First-principles data

AuLi2 [Immm, no. 71] was studied in DFT-PBEsol, where its bulk modulus equals 51 GPa. BaLa2Ir [R-3m, no. 166] (+1% equibiaxial strain in (0001)) was studied in TM (remark: doubtful), where its mean Fermi velocity equals 2.858 10⁵ m/s. Within DFT-PBEsol, ZnHfN2 [P3m1, no. 156] is found to have a shear modulus (Hill average) of 92.24 GPa, a Young's modulus (Hill average) of 240.3 GPa, an elastic constant C11 of 384.7 GPa, an elastic constant C12 of 134.2 GPa and an elastic constant C13 of 103.2 GPa. Within PET-OMat-S (machine-learned potential), TiNbMo3Al3 [Pmm2, no. 25] is found to have a lowest optical phonon at the zone centre (negative if imaginary) of 63.20 cm⁻¹. ScTaC2 [Pmmn, no. 59] (-2% uniaxial strain parallel to [100]) was studied in DFT-PBEsol, where its volume equals 11.3 Å³/atom. Within DFT-HSE06, Ir6Ge2Si [P-62m, no. 189] is found to have a density of states within about 0.2 eV of the Fermi level of 0.357 states/eV per atom. CaInBr3 [R3m] was studied in PET-OMAD-S (machine-learned potential), where its formation energy equals -1.54 eV/atom. Within PBEsol+SOC, Mg2Sc2Co [I4/mmm] (at 8 GPa) (remark: doubtful: the k-mesh, or the interpolation on it, may be too coarse) is found to have a density of states within about 0.2 eV of the Fermi level of 0.532 states/eV per atom and a largest spin moment on one atom of 0.573 μB. Within DFT-PBEsol, Zr3O [P6322] is found to have a volume of 17.4 Å³/atom. In experiments on Zr3O (R-3c), the volume is 17.83 Å³/atom (diffraction). Sc2AsSb [Imma, no. 74] was studied in rMS-RPBEl (remark: doubtful: it includes the strain energy of another functional's geometry), where its formation energy equals -1.16 eV/atom. NaTbO2 [Imma, no. 74] was studied in DFT-PBEsol, where its largest spin moment on one atom equals 5.859 μB and its energy relative to the R-3m order equals 69.34 meV/atom. Within DFT-HSE06, Ti2AlC MAX phase [P63/mmc] (+2% uniaxial strain along [0001]) is found to have a calculated band gap of 0.00 eV. As measured, unstrained Ti2AlC (MAX phase, P63/mmc) has a band gap of 0 eV (a metal, no gap). Within DFT-HSE06, TiCo6Ge6 [P6/mmm] is found to have a density of states within about 0.4 eV of the Fermi level of 0.265 states/eV per atom. Within LDA (VWN), LaOH [F-43m, no. 216] is found to have an electron effective mass of 0.92 m_e. Within MACE-MPA-0 (machine-learned potential), GaAl4AsSb4 [Cm, no. 8] is found to have a bulk modulus of 54 GPa. Within DFT-r2SCAN, Fr2Ni2Br3Cl3 [R-3m] is found to have a magnetic moment of 0.40 μB/atom. Within DFT-PBEsol, RuCo4Al5 [Cmmm, no. 65] (-2.4% equibiaxial strain in (001)) is found to have a density of states within about 0.2 eV of the Fermi level of 0.363 states/eV per atom, an energy relative to the unstrained cell of 16.40 meV/atom and a mean in-plane stress, positive in tension of -9.104 GPa. ZrPdPb [F-43m, no. 216] (keeping the TiPdPb lattice) was studied in DFT-PBEsol, where its bulk modulus equals 174 GPa. Within HSE06+D3, BiAsSe2Te [R-3m, no. 166] (keeping the BiSbSe2Te lattice) is found to have a calculated band gap of 0.95 eV. TaTi3C2Si2 [Pmm2, no. 25] was studied in DFT-r2SCAN, where its volume equals 13.8 Å³/atom. Within PET-OMat-S (machine-learned potential), In3GaP4 [Amm2, no. 38] (+0.75% equibiaxial strain in (001)) is found to have a lowest optical phonon at the zone centre (negative if imaginary) of 51.62 cm⁻¹. Ti2WRuN4 [P-6m2, no. 187] was studied in HISS, where its density of states within about 0.2 eV of the Fermi level equals 0.346 states/eV per atom. Within MACE-MPA-0 (machine-learned potential), V7Co [Pm-3, no. 200] is found to have a lowest optical phonon at the zone centre (negative if imaginary) of 92.63 cm⁻¹. Within DFT-PBEsol, In3As2Sb [P-3m1, no. 164] (+2.4% strain along the [0001] axis, no transverse cell relaxation) is found to have a density of states within about 0.2 eV of the Fermi level of 0.490 states/eV per atom, an energy relative to the unstrained cell of 3.611 meV/atom and a uniaxial stress, positive in tension of 1.981 GPa.